{"formula": "SiNF", "sg": "Pmn21", "case": "Si 2p3/2 core level", "xc": "hybrid DFT (HSE06)", "binding energy from the valence band top [eV]": 99.74}
{"formula": "trigonal F6GeK2", "case": "hole-type charge carriers", "xc": "r²SCAN with spin–orbit coupling", "remark": "The holes are so heavy that they may hop rather than move in bands, which the calculation assumes", "Seebeck coefficient at 900 K (doping 1e+18 per cm³) [μV/K]": 942, "Seebeck coefficient at 900 K (doping 1e+19 per cm³) [μV/K]": 743, "Seebeck coefficient at 900 K (doping 1e+20 per cm³) [μV/K]": 545, "Seebeck coefficient at 900 K (doping 1e+21 per cm³) [μV/K]": 346}
{"formula": "α-AuSe", "xc": "r²SCAN+rVV10", "volume [Å³ per atom]": 23.5, "measured": "volume = 23.11 Å³/atom (diffraction)"}
{"formula": "BiFSe2Sr", "sg": "P4/nmm", "xc": "r²SCAN+rVV10", "remark": "has imaginary modes; without LO-TO splitting", "highest zone-center phonon [cm⁻¹]": 317}